Computed values

stannite CdCu2GeSe4, tin incorporated on the germanium sublattice (SnGe), on 1 of 8 sublattice sites
functional: r²SCAN0
calculated largest gap near EF: 1.714 eV
calculated gap between the highest occupied and lowest unoccupied levels: 1.714 eV
lab value: undoped CdCu2GeSe4 (I-42m): band gap 1.29 eV (300 K)

Al5InP4Sb2 in P1, silicon incorporated on the phosphorus sublattice (SiP) (site 2 of 4), on 1 of 12 sublattice sites
functional: PBEsol
calculated largest gap near EF: 0.455 eV
calculated gap between the highest occupied and lowest unoccupied levels: 0.000 eV

NiSc7Br12 in R-3, neutral bromine-site vacancy (VBr) (site 2 of 2), cell size N_atoms = 40
functional: r2SCAN
calculated largest gap near EF: 0.269 eV
calculated gap between the highest occupied and lowest unoccupied levels: 0.269 eV

TiCsO6I in P312, neutral argon interstitial defect (Ar_i), cell size N_atoms = 27
functional: LDA
calculated largest gap near EF: 1.951 eV
calculated gap between the highest occupied and lowest unoccupied levels: 1.951 eV

BiCrS3 in P-1, Pb substituting for Bi, 1 in 6
functional: HSE06
calculated largest gap near EF: 0.643 eV
calculated gap between the highest occupied and lowest unoccupied levels: 0.000 eV
total spin moment ms of the cell: 17 Bohr magnetons
maximum spin magnetic moment on a single atom: 3.103 Bohr magnetons

Pd2SrS4 in P2_1/m
functional: MGGAC
calculated largest gap near EF: 1.294 eV
calculated gap between the highest occupied and lowest unoccupied levels: 1.294 eV

monoclinic wolframite NbScO4, tellurium incorporated on the niobium sublattice (TeNb), on 1 of 4 sublattice sites
functional: LAK
calculated largest gap near EF: 2.481 eV
calculated gap between the highest occupied and lowest unoccupied levels: 0.352 eV
lab value: undoped NbScO4 (monoclinic wolframite-type, P2/c): band gap 4.8 eV (powder, UV-vis diffuse reflectance)

PbCuAsO4 in P-1, neutral oxygen self-interstitial (O_i), cell size N_atoms = 28
functional: HSE06
remark: doubtful: a hybrid seldom loses a moment, so this one has probably kept a false state from its start
calculated largest gap near EF: 2.142 eV
calculated gap between the highest occupied and lowest unoccupied levels: 2.142 eV
total spin moment ms of the cell: 0.000 Bohr magnetons
maximum spin magnetic moment on a single atom: 0.682 Bohr magnetons

Rb2TeCl2Br4 in I4/m, sulfur incorporated on the tellurium sublattice (STe), on 1 of 4 sublattice sites
functional: B1WC
calculated largest gap near EF: 2.507 eV
calculated gap between the highest occupied and lowest unoccupied levels: 2.507 eV

2H-WS2 in P6_3/mmc
functional: r²SCAN+D3(BJ)
calculated largest gap near EF: 1.120 eV
calculated gap between the highest occupied and lowest unoccupied levels: 1.120 eV
lab value: band gap 1.35 eV (indirect, bulk)

Zn4Cd4S3Se5 in P3m1, magnesium incorporated on the zinc sublattice (MgZn) (site 2 of 4), on 1 of 12 sublattice sites
functional: HSE06
calculated largest gap near EF: 1.823 eV
calculated gap between the highest occupied and lowest unoccupied levels: 1.823 eV

AgAlS2 in Pna21, Se substituting for S (site 2 of 2), 1 in 16
functional: r²SCAN+D3(BJ)
calculated largest gap near EF: 2.643 eV
calculated gap between the highest occupied and lowest unoccupied levels: 2.643 eV
lab value: undoped AgAlS2 (I-42d): band gap 3.13 eV (single crystal, room-temperature gap)

AgCr3O8 in P-1, vanadium incorporated on the chromium sublattice (6-fold site), on 1 of 9 sublattice sites
functional: HSE06
calculated largest gap near EF: 2.074 eV
calculated gap between the highest occupied and lowest unoccupied levels: 2.074 eV
total spin moment ms of the cell: 8 Bohr magnetons
maximum spin magnetic moment on a single atom: 2.544 Bohr magnetons

CaGa2O4 in Fd-3m
functional: LDA
calculated largest gap near EF: 2.797 eV
calculated gap between the highest occupied and lowest unoccupied levels: 2.797 eV

Pt2HfS3Se3, nanosheet
functional: HSE12s
calculated largest gap near EF: 1.588 eV
calculated gap between the highest occupied and lowest unoccupied levels: 1.588 eV

rock salt PbTe in Fm-3m, neutral lead-site vacancy (VPb), cell size N_atoms = 32
functional: r2SCAN
remark: doubtful: the moment doesn't fit the electron count, so bands are partly filled on this k-mesh
calculated largest gap near EF: 1.026 eV
calculated gap between the highest occupied and lowest unoccupied levels: 0.000 eV
lab value: undoped PbTe (rock salt, Fm-3m): band gap 0.31 eV (300 K)